Within r²SCAN, Ti4Ru3Ir [Pmmm] (remark: metallic, and in good metals electrons carry most of the heat) is found to have a B/G of 2.09, a longitudinal wave velocity of 6.25 km/s, a speed of sound (transverse waves) of 3.38 km/s, a Debye sound velocity vD of 3.77 km/s, a θD of 460 K and a κL,min of 1.2 W/m·K.
Within r²SCAN, LaRhIrP2 [P4/nmm] is found to have a perceptual lightness L* of 71, a CIELAB a* of 2, a b* value of 4 and a CIELAB chroma C* of 5.
Within HSE06, C5H8IN3 [P2_1/c] is found to have a calculated band gap Eg of 2.8 eV.
C16H16ClNO2S2 [Pc] was studied in r²SCAN + spin-orbit coupling, where its energy separation of the spin-split valence bands equals 2 meV and its magnitude of the conduction-band spin splitting equals 0.00 meV.
MoNi9Ge2 [P4/mmm] was studied in r²SCAN, where its reflectance at a wavelength of 450 nm equals 62 %, its reflectance at a wavelength of 550 nm equals 65 %, its reflectance at a wavelength of 633 nm equals 65 % and its reflectance at a wavelength of 650 nm equals 66 %.
Experimentally, Ba2MnS3 (Pnma) has an ordered moment of 3.38 μB (orthorhombic Pnma, single crystal, for Mn, 4 K, single-crystal neutron diffraction). Ba2MnS3 [Pnma] was studied in r²SCAN+rVV10, where its maximum sphere-projected spin moment equals 4.09 μ_B and its stabilization energy of the best altermagnetic state over the best competing magnetic state equals -45 meV per magnetic atom.
Pt7Al3 [C2/m] was studied in r²SCAN, where its imaginary part of the dielectric constant due to interband transitions at 0.5 eV equals 61, its imaginary part of the dielectric constant due to interband transitions at 0.75 eV equals 59, its imaginary part of the dielectric constant due to interband transitions at 1 eV equals 42, its imaginary part of the dielectric constant due to interband transitions at 1.25 eV equals 33, its imaginary part of the dielectric constant due to interband transitions at 1.5 eV equals 27 and its imaginary part of the dielectric constant due to interband transitions at 2 eV equals 22.
Within r²SCAN, Ba2Pd8As [Amm2] is found to have a perceptual lightness L* of 78, a CIELAB a* of -1, a b* value of 3 and a CIELAB chroma C* of 3.
SrRuSb2 [P4/nmm] was studied in r²SCAN+rVV10, where its Sr 4d PDOS at EF (states/eV/Sr atom) equals 0.27, its Ru 4d PDOS at EF (states/eV/Ru atom) equals 0.58, its Sb 5s PDOS at EF (states/eV/Sb atom) equals 0.019 and its Sb 5p PDOS at EF (states/eV/Sb atom) equals 0.31.
Ti2Rh5GaB2 [P4/mbm] was studied in r²SCAN, where its Ti 3d orbital occupancy per atom equals 2.7, its barycentre of the filled part of the Ti 3d band referenced to the Fermi energy equals -2.64 eV, its Rh 4d orbital occupancy per atom equals 8.2, its barycentre of the filled part of the Rh 4d band referenced to the Fermi energy equals -3.75 eV, its Ga 4s orbital occupancy per atom equals 1.1 and its barycentre of the filled part of the Ga 4s band referenced to the Fermi energy equals -8.04 eV.
Within r²SCAN, Ti2GaSi3 [Amm2] is found to have an imaginary part of the dielectric constant due to interband transitions at 3 eV of 21 and an imaginary part of the dielectric constant due to interband transitions at 5 eV of 18.
Within r²SCAN, Ni3Ga2Al [P4/mmm] (remark: metallic, and in good metals electrons carry most of the heat) is found to have an electronic thermal conductivity from the Wiedemann–Franz law at 300 K of 81 W/m·K, a B/G of 2.88, a longitudinal wave velocity of 5.70 km/s, a speed of sound (transverse waves) of 2.78 km/s, a Debye sound velocity vD of 3.12 km/s, a θD of 408 K and a κL,min of 1.2 W/m·K.